Computed values

Al₃PAsSb (C222, No. 21), -3% uniaxial deformation along [010] | r2SCAN (remark: without LO-TO splitting) | highest Γ-point phonon frequency 404 cm^-1
SrPd₄Ag (F4̄3m, No. 216) | rMGGAC | mean density of states in a window of roughly ±0.2 eV centred on E_F 0.639 states/eV per atom
YClBr₂ (C2/m, No. 12), +1.5% (001) biaxial strain | LDA | atomic volume 32.0 Å^3/atom
InGaAl2Sb4 (Cm) | PBEsol | longitudinal sound velocity v_l (polycrystalline) 4.164 km s⁻¹ | polycrystalline transverse sound velocity 2.333 km s⁻¹ | elastic Debye temperature θ_D 248.0 K
ZnAl₂SnO₆ (P3̄m1, No. 164) | MACE-MPA-0+D3(BJ) (machine-learned potential) | atomic volume 11.2 Å^3/atom
Mg₅PdIn (P4/mmm, No. 123) | PBEsol+SOC | atomic volume 20.9 Å^3/atom
FeNi₂Te₄ (C2/m, No. 12) | CHGNet 0.3.0 (machine-learned potential) | atomic volume 20.2 Å^3/atom
4H-SnS₂, external pressure of 2 GPa | r2SCAN+D3(BJ) | lattice parameter a 3.632 angstrom | cell parameter along the c axis 11.41 angstrom | mass per unit volume 4.659 g/cm^3 | average nearest-neighbor distance 2.556 angstrom | minimum first-shell distance around S 2.555 angstrom | maximum first-shell S–neighbour separation r_max 2.557 angstrom; vs lab value: SnS2 (4-layer polytype, P63mc) at ambient pressure: a = 3.647, c = 11.811 Å; SnS2 (α) at ambient pressure: density 4.5 g/cm³
Ga2Al2P3Bi (P3m1) | PBEsol | elastic constant C33 129.5 GPa | elastic constant C44 25.66 GPa | VRH Poisson's ratio 0.325 | longitudinal sound velocity v_l (polycrystalline) 4.840 km s⁻¹ | polycrystalline transverse sound velocity 2.465 km s⁻¹ | elastic Debye temperature θ_D 290.5 K
Pb₃CdS₂Se₂ (R3m, No. 160), -4.5% uniaxial deformation along [112̄0] | r2SCAN | atomic volume 26.4 Å^3/atom
SrPd₂As₂ (I4/mmm, No. 139) | PBEsol | atomic volume 19.4 Å^3/atom
Be2Zn3CdSe4Te2 (P1) | r2SCAN | atomic volume 23.5 Å^3/atom
CsRbNaAlH₆ (F4̄3m, No. 216), -1% (001) biaxial strain | LDA | E(ε) − E(0) 0.555 meV/atom | average in-plane stress (tensile positive) -0.654 GPa
Zn2PbGeP4 (I-4) | rev-vdW-DF2+U | ΔE_mix vs. I4̄2d ZnGeP₂ and I4̄2d ZnPbP₂ 11.52 meV/atom
GeSi3 (P-6m2), -2% biaxial strain in the (0001) plane | r2SCAN | atomic volume 20.0 Å^3/atom
K₂Li₂TiSe₄ (C222, No. 21), strained +0.75% in shear between [100] and [001] | PBEsol | calculated band gap 1.66 eV
K₃Ag₃Bi₂ (R3̄m, No. 166) | PBEsol+SOC (remark: doubtful: it includes the strain energy of another functional's geometry) | E_f -0.22 eV atom⁻¹
Ti2CrN (R-3m) | r2SCAN-L | mean density of states in a window of roughly ±0.2 eV centred on E_F 0.782 states/eV per atom | avg. Fermi velocity v_F 2.611 10⁵ m/s | spin polarization P close to the Fermi level -22.43 % | largest atomic spin magnetic moment 2.238 μ_B
MgAu₂F₈ (C2/m, No. 12) | r2SCAN+D3(BJ) | calculated minimum vertical band gap 2.189 eV
SrLi₂O₂ (I4₁/amd, No. 141) | BEEF-vdW | E_f -2.15 eV atom⁻¹
ordered Mg₀.₅Cd₀.₅Sc₄Zr (I4/mmm, No. 139) | PET-OMat-S (machine-learned potential) | atomic volume 23.7 Å^3/atom
PbGe₃Si (Imm2, No. 44), -1.5% uniaxial deformation along [010] | mBEEF | mean density of states in a window of roughly ±0.2 eV centred on E_F 0.068 states/eV per atom
XA-type Ti₂CoAl | PBEsol (remark: without LO-TO splitting) | highest Γ-point phonon frequency 342 cm^-1
Y₃CuAl₅ (P6̄2m, No. 189) | r2SCAN | ab-plane electron-phonon resistivity at room temperature 35.56 μΩ·cm | phonon-limited resistivity along the c axis at room temperature 47.06 μΩ·cm | λ_ep 0.473 | electron MFP at room temperature 5.982 nm